First-principles data

optB86b-vdW run on Cd4As2Br3 [Pa-3] finished: mean atomic volume = 28.3 Å^3/atom [lab value: volume 27.95 Å³/atom (150 K, diffraction)]
OFR2 run on CsCl-type TlBr [Pm-3m] finished: Γ-point TO mode frequency = 38.1 cm^-1 [lab value: zone-centre TO phonon 43 cm⁻¹ (infrared reflectivity oscillator fit)]
LAK run on Fe2GeO4 [Fd-3m] finished: a-axis length = 8.487 Å [lab value: a = 8.411 Å (spinel)]
PBE+D3 run on BaSn5 [P6/mmm] finished: a-axis length = 5.368 Å, length of lattice vector c = 7.037 Å [lab value: a = 5.368, c = 7.097 Å (hexagonal, AlB2-derived variant, 300 K, powder x-ray diffraction with Si internal standard)]
rev-vdW-DF2 run on C15 CaAl2 finished: ΔEf = -0.37 eV atom⁻¹ [lab value: formation enthalpy -100 kJ/mol]
r²SCAN+D3 run on ilmenite FeTiO3 [R-3] finished: C33 = 267 GPa, C44 = 60.2 GPa, C66 = 90.4 GPa
PBE0 run on perovskite YFeO3 (remark: of the electrons alone, at long wavelengths) finished: index of refraction (n) = 2.22, refractive index anisotropy (Δn) = 0.0496 [lab value: size of the birefringence 0.034 (single crystal, n_a - n_b, light along c, wavelengths 1100-1800 nm; later compensator data somewhat smaller, polarization rotation spectrum)]
r2SCAN run on GaCl3 [C2/m] finished: ΔEf = -1.32 eV atom⁻¹ [lab value: formation enthalpy -525 kJ/mol (298 K, thermochemical tables)]
HSE06+D3 run on cubic BaF2 finished: calculated band gap = 8.87 eV [lab value: band gap 10.6 eV]
RPBE run on Ba [Im-3m] finished: mean atomic volume = 68.4 Å^3/atom [lab value: volume 62.50 Å³/atom (5 K, diffraction)]
PBEsol run on chalcopyrite CuFeS2 finished: spin moment per Fe atom = 2.67 μB [lab value: ordered moment 3.85 μB (chalcopyrite, tetragonal, for Fe, powder neutron diffraction)]
HSE06 run on crednerite CuMnO2 finished: calculated lowest direct bandgap = 2.59 eV
PBEsol run on TbScO3 [Pnma] finished: ΔEf = -3.63 eV atom⁻¹
AM05 run on rock-salt GdN finished: mean atomic volume = 14.9 Å^3/atom [lab value: volume 15.62 Å³/atom (diffraction)]
r²SCAN+D3 run on ZnAl2O4 spinel [Fd-3m] finished: static dielectric constant = 8.4 [lab value: static permittivity 8.5 (spinel, ceramic, at microwave frequency)]
PBEsol run on scheelite-type BaMoO4 finished: ΔEf = -2.60 eV atom⁻¹ [lab value: formation enthalpy -1507.5 kJ/mol (298 K)]